{"compound": "B4 magnesium selenide", "observed": "a = 4.145, c = 6.723 Å (hexagonal); MgSe (halite type, Fm-3m): density = 4.27 g/cm³", "method": "DFT-PBEsol", "unit cell dimension a [Å]": 4.220, "unit-cell edge length c [Å]": 6.782, "calculated density [g/cm^3]": 3.279, "mean nearest-neighbour (NN) spacing [Å]": 2.569}
{"compound": "CuGaF4", "space_group": "R-3m", "method": "DFT-PBE", "net magnetization [μB/atom]": 0.0}
{"compound": "LiSnBi", "space_group": "F-43m", "method": "DFT-PBEsol", "remark": "without LO-TO splitting", "top zone-centre optical mode [cm-1]": 179}
{"compound": "ilmenite NiTiO3", "space_group": "R-3", "system": "+2.4% biaxial strain in the (0001) plane", "method": "rigid-ion Morse (force field)", "strain energy [meV/atom]": 14.87, "mean biaxial stress (tension positive) [GPa]": 9.259}
{"compound": "As2Ga3N5", "space_group": "I-4m2, no. 119", "method": "PET-OMat-S (machine-learned potential)", "atomic volume [Å³/atom]": 13}
{"compound": "CdPbSSe", "space_group": "P3m1, no. 156", "method": "HSE06@PBE", "calculated smallest direct gap [eV]": 2.347}
{"compound": "AgZn3", "space_group": "P-6m2, no. 187", "system": "(0001) plane strained biaxially by +1.2%", "method": "optB88-vdW", "mean biaxial stress (tension positive) [GPa]": 1.270}
{"compound": "CdSe2Sn", "space_group": "P4mm, no. 99", "method": "rev-vdW-DF2", "mean nearest-neighbour (NN) spacing [Å]": 2.771, "unit cell dimension a [Å]": 5.253, "unit-cell edge length c [Å]": 3.947, "average distance from the Se site to its 4 nearest neighbors [Å]": 2.835}
{"compound": "Sn2Ge5Si5", "space_group": "P3m1", "system": "+3% uniaxial strain along [11-20]", "method": "DFT-PBEsol", "calculated energy band gap [eV]": 0.0}
{"compound": "Al3As2Sb", "space_group": "C2221, no. 20", "method": "PET-OMat-S+D3(BJ) (machine-learned potential)", "Voigt–Reuss–Hill shear modulus [GPa]": 35.43, "Hill-averaged Young's modulus [GPa]": 90.19, "highest Gamma-point phonon wavenumber of the calculated cell [cm-1]": 375.1, "energy difference ΔE with respect to the I-4m2 ordered configuration [meV/atom]": -7.444, "Poisson's ratio (Voigt–Reuss–Hill average)": 0.273, "empirically estimated Vickers hardness [GPa]": 5.349}
{"compound": "chalcopyrite magnesium silicon nitride", "observed": "MgSiN2 (Pna21): smallest direct gap = 6.35 eV (film, optical transmittance)", "method": "PBE0@PBE", "calculated smallest direct gap [eV]": 5.614}
{"compound": "Pb3ZrTi2O9", "space_group": "P4mm", "system": "-0.5% uniaxial strain along [001]", "method": "DFT (LDA)", "unit cell dimension a [Å]": 3.934, "unit-cell edge length c [Å]": 12.30, "calculated density [g/cm^3]": 8.307, "mean nearest-neighbour (NN) spacing [Å]": 2.038, "shortest center-to-vertex distance in the O coordination polyhedron [Å]": 1.772, "d_max from O to its first coordination shell [Å]": 2.150}
{"compound": "C6Nb5Ta", "space_group": "P-6, no. 174", "method": "DFT-PBEsol", "density of states within about 0.4 eV of the Fermi energy [states/eV per atom]": 0.553}
{"compound": "Hg5S4Se4Zn3", "space_group": "Cm, no. 8", "method": "DFT-r2SCAN", "E_f [eV per atom]": -0.4}
{"compound": "rhombohedral perovskite cesium germanium bromide", "system": "(0001) biaxial strain, ε_∥ = +2%, ε_⊥ = 0", "method": "PET-OMAD-S (machine-learned potential)", "strain energy [meV/atom]": 2.625, "mean biaxial stress (tension positive) [GPa]": 0.587}
{"compound": "gallium(II) sulfide", "system": "ultrathin sheet", "method": "DFT-PBE", "E_f [eV per atom]": -0.7}
{"compound": "AlIn2P2Sb", "space_group": "I-4m2, no. 119", "method": "DFT-PBE", "calculated density [g/cm^3]": 4.479, "mean nearest-neighbour (NN) spacing [Å]": 2.556, "unit cell dimension a [Å]": 4.255, "unit-cell edge length c [Å]": 18.04, "average distance from the P site to its 4 nearest neighbors [Å]": 2.524}
{"compound": "aluminum diboride", "space_group": "P6/mmm, no. 191", "method": "DFT-PBEsol", "atomic volume [Å³/atom]": 8}
{"compound": "CHf4N3", "space_group": "C2/m, no. 12", "system": "(001) plane strained biaxially by -3%", "method": "CHGNet 0.3.0 (machine-learned potential)", "strain energy [meV/atom]": 22.43, "mean biaxial stress (tension positive) [GPa]": -10.66}
{"compound": "AsGaAlP3", "space_group": "P3m1", "method": "GFN1-xTB (tight binding)", "frequency of the lowest Γ-point optical mode (negative values denote imaginary frequencies) [cm-1]": -30.19}
{"compound": "TiVO4", "space_group": "I-4m2", "system": "+1.2% biaxial strain in the (001) plane", "method": "DFT-PBE", "out-of-plane strain normal to (001) [%]": -1.783}
{"compound": "CdZn3O4", "space_group": "I-42m", "method": "MACE-MPA-0 (machine-learned potential)", "Voigt–Reuss–Hill shear modulus [GPa]": 33.27, "Hill-averaged Young's modulus [GPa]": 91.15, "single-crystal elastic constant C11 [GPa]": 140.0, "single-crystal elastic constant C12 [GPa]": 106.3, "single-crystal elastic constant C13 [GPa]": 105.6, "single-crystal elastic constant C33 [GPa]": 136.7}
{"compound": "NiAs-type MnSe", "space_group": "P63/mmc", "system": "+2% biaxial strain in the (0001) plane, other dimensions held", "method": "DFT (LDA)", "remark": "without LO-TO splitting", "top zone-centre optical mode [cm-1]": 193}
{"compound": "N4PbSi2", "space_group": "Cc, no. 9", "method": "PBE+D3", "remark": "doubtful: it includes the strain energy of another functional's geometry", "E_f [eV per atom]": -0.2}
{"compound": "β-quartz silica", "observed": "density = 2.52 g/cm³ (high quartz, theoretical density, high-temperature phase), a = 4.999, c = 5.459 Å (β-quartz)", "method": "DFT-PBEsol", "calculated density [g/cm^3]": 2.400, "mean nearest-neighbour (NN) spacing [Å]": 1.617, "unit-cell edge length c [Å]": 5.567, "closest interatomic contact involving silicon [Å]": 1.617}
{"compound": "Al2LaLuO6", "space_group": "I-42m, no. 121", "system": "+2% uniaxial deformation along [110]", "method": "DFT-PBEsol", "remark": "doubtful", "m_h* (harmonic average over directions) [m_e]": 2.774}
{"compound": "L10 FeNi", "space_group": "P4/mmm, no. 123", "observed": "FeNi (alloy, Fm-3m): ordered moment = 2.6 μB (for Fe, neutron diffuse scattering)", "method": "rSCAN", "density of states within about 0.2 eV of the Fermi energy [states/eV per atom]": 0.600, "average electron speed at the Fermi level [10⁵ m/s]": 5.313, "degree of spin polarisation around E_F [%]": -56.19, "maximum local spin moment [μ_B]": 2.904}
{"compound": "LiMn2NaO4", "space_group": "P2/m, no. 10", "method": "DFT-PBE", "calculated energy band gap [eV]": 0.6}
{"compound": "2H-aluminum phosphide", "observed": "AlP (F-43m): smallest direct gap = 3.6 eV (298 K)", "method": "GW (G0W0 from PBE)", "calculated smallest direct gap [eV]": 3.302}
{"compound": "tin monosulfide", "system": "ultrathin sheet, keeping the SnSe lattice", "method": "DFT-PBEsol", "calculated energy band gap [eV]": 1.3}
{"compound": "BiO4Re", "space_group": "Cmcm, no. 63", "system": "uniaxial strain ∥ [001]: -3%, transverse dimensions constant", "method": "DFT (LDA)", "mean nearest-neighbour (NN) spacing [Å]": 1.979, "shortest center-to-vertex distance in the Re coordination polyhedron [Å]": 1.851, "d_max from Re to its first coordination shell [Å]": 1.996}
{"compound": "BiKO6Zr2", "space_group": "P4/mmm, no. 123", "method": "optB88-vdW", "E_f [eV per atom]": -3.0}